DFT (PBEsol) run on Ru₃MoZr₂Si₃ (space group Amm2, orthorhombic) finished: formation energy per atom = -0.8 eV per atom
PET-OMat-S (machine-learned potential) run on full-Heusler InCo₂Fe, at 9 GPa finished: mean atomic volume = 13 Å^3/atom [experiment: InCo2Fe (Fm-3m) at ambient pressure: volume 11.67 Å³/atom (diffraction)]
DFT (LDA) run on Sc₂SbFeO₆ (space group Cm, monoclinic) (remark: doubtful: it includes the strain energy of another functional's geometry) finished: formation energy per atom = -2.5 eV per atom
MACE-MPA-0 (machine-learned potential) run on MgFeTe2 (space group P-4m2) (remark: not the ground state; without LO-TO splitting) finished: highest Γ-point phonon frequency = 246 cm^-1
PBE+rVV10L run on B2 ZnNi (remark: without LO-TO splitting) finished: highest Γ-point phonon frequency = 240 cm^-1
PET-MAD-S 1.6 (machine-learned potential) run on elemental antimony (Sb) (space group P4/mmm, tetragonal) finished: mean atomic volume = 29 Å^3/atom [experiment: Sb (R-3m): volume 30.14 Å³/atom (diffraction)]
PET-MAD-S 1.6 (machine-learned potential) run on CoPtO₂ delafossite, at 6 GPa finished: mean atomic volume = 10 Å^3/atom
DFT (PBEsol) run on Sr2HfSnO6 (space group Fm-3m), at 6 GPa finished: mean atomic volume = 13 Å^3/atom
DFT (r2SCAN) run on Si₂GeC (space group Cm, monoclinic), +1% uniaxial strain along [010] finished: D(E) averaged from about 0.2 eV below to about 0.2 eV above E_F = 0.109 states/eV per atom
MACE-MPA-0 (machine-learned potential) run on AlIn₂Sb₃ (space group I-4m2, tetragonal) finished: mean atomic volume = 34 Å^3/atom
DFT (PBE) run on WNbO₄ (space group Cmmm, orthorhombic) finished: distance from niobium to the furthest atom in its first coordination sphere = 2.085 Å
DFT (PBE) run on HfCr₂Ge₂ (space group P2/c, monoclinic) finished: formation energy per atom = -0.2 eV per atom
PET-OMat-S (machine-learned potential) run on ordered MoSe₁.₅Te₀.₅ (space group P3m1, trigonal) (remark: doubtful: it includes the strain energy of another functional's geometry) finished: formation energy per atom = -0.5 eV per atom
DFT (PBE) run on SnHfO4 (space group Cmmm), on the lattice of SnGeO4 finished: frequency of the lowest Γ-point optical mode (negative values denote imaginary frequencies) = -127.4 cm^-1, average high-frequency dielectric constant = 4.244
DFT (PBEsol) run on LiO₄Br, 2D slab finished: average in-plane Young's modulus of the sheet = 19.68 N/m
rev-vdW-DF2 run on ZnSnS₂ (space group Pm, monoclinic), -3% biaxial strain in the (010) plane finished: distance from sulfur to the furthest atom in its first coordination sphere = 2.301 Å, strain along the (010) plane normal = 1.465 %
DFT (PBE) run on Zn2TeSe (space group P-4m2), +1% biaxial strain in the (100) plane, other dimensions held finished: calculated direct gap E_g,dir = 0.763 eV [experiment: unstrained ZnSe0.5Te0.5 (alloy, F-43m): band gap 2.12 eV]
PET-OMAD-S (machine-learned potential) run on ordered CdSe₀.₅Te₀.₅ (space group Cm, monoclinic), -2% biaxial strain in the (001) plane finished: energy difference ΔE with respect to the unstrained lattice = 6.077 meV/atom, mean biaxial stress (tension positive) = -1.591 GPa
DFT (PBE) run on beta-gallium mononitride finished: G_H = 103.3 GPa, isotropic Young's modulus in the Voigt–Reuss–Hill (VRH) scheme = 257.8 GPa, elastic modulus C11 = 252.5 GPa, elastic modulus C12 = 129.8 GPa, elastic modulus C44 = 146.3 GPa [experiment: C11 285 GPa (4.7 K, picosecond acoustics); GaN (F-43m): Young's modulus 293 GPa (film, Berkovich nanoindentation), C12 149 GPa (film, 515 nm, 295 K, surface Brillouin scattering), C44 157.7 GPa (film, 515 nm, 295 K, surface Brillouin scattering); GaN (P63mc): shear modulus 123 GPa (isotropic average of measured elastic constants)]
MACE-MPA-0 (machine-learned potential) run on SnIn₂ZnO₆ (space group P-6m2, hexagonal) finished: mean atomic volume = 13 Å^3/atom
DFT (PBE) run on InBTeF4 (space group F-43m) (remark: doubtful) finished: frequency of the lowest Γ-point optical mode (negative values denote imaginary frequencies) = 26.08 cm^-1
PBE+U run on Mn₂BaP₂O₈ (space group P-3, trigonal) finished: maximum local spin moment = 4.610 μ_B
DFT (PBEsol) run on HfAl₂SrO₆ (space group R32, rhombohedral) finished: calculated direct gap E_g,dir = 3.767 eV
DFT (PBE) run on cadmium selenate (CdSeO₄) (space group Cmcm, orthorhombic), on the lattice of MgSeO4 finished: mean NN distance = 1.744 Å, average distance from the Cd site to its 6 nearest neighbors = 2.229 Å
PET-MAD-S 1.6 (machine-learned potential) run on ordered Sn₀.₅Ge₀.₅ (space group I-4m2, tetragonal) finished: mean atomic volume = 23 Å^3/atom
PET-OMat-S (machine-learned potential) run on HfNiSi (space group F-43m), +0.75% uniaxial strain along [001] finished: energy difference ΔE with respect to the unstrained lattice = 0.680 meV/atom, σ_uniaxial (tensile > 0) = 1.829 GPa
DFT (r2SCAN) run on InGaO₃ (space group R-3c, rhombohedral) finished: effective mass of electrons = 0.21 m₀
DFT (LDA) run on ordered Cd₀.₅Zn₀.₅Se₀.₅Te₀.₅ (space group R3m, rhombohedral) finished: frequency of the lowest Γ-point optical mode (negative values denote imaginary frequencies) = 34.43 cm^-1
DFT (PBEsol) run on rutile titanium(IV) oxide, -1.2% biaxial strain in the (110) plane (remark: doubtful) finished: effective mass of electrons = 0.84 m₀ [experiment: unstrained TiO2 (anatase, I41/amd): electron mass 1 m_e (approximate)]
GFN1-xTB (tight binding) run on zirconium trisulphide (ZrS₃) (space group P2₁/m, monoclinic), -1% biaxial strain in the (001) plane (remark: doubtful: it relaxed to a cell whose proportions differ from the given one's by over 8%) finished: mean atomic volume = 19 Å^3/atom
DFT (PBEsol) run on rutile vanadium(IV) oxide, -1.2% biaxial strain in the (110) plane finished: D(E) averaged from about 0.2 eV below to about 0.2 eV above E_F = 0.512 states/eV per atom, spin polarisation near the Fermi level = 72.05 %, maximum local spin moment = 0.779 μ_B, mean biaxial stress (tension positive) = -7.705 GPa
DFT (LDA) run on PbSi5C6 (space group P3m1), -1.2% biaxial strain in the (0001) plane (remark: doubtful: the gap is so narrow that the bands may be crossed or inverted) finished: calculated direct gap E_g,dir = 0.642 eV